Calculated properties

| Crystal | Space group | Case | Method | Computed bandgap [eV] | experiment |
|---|---|---|---|---|---|
| Mn3Pt | P-4m2 | -1.5% biaxial strain in the (001) plane | PBEsol | 0.00 | unstrained Mn3Pt (cubic L1_2, Pm-3m): band gap = 0 eV (metallic, no gap) |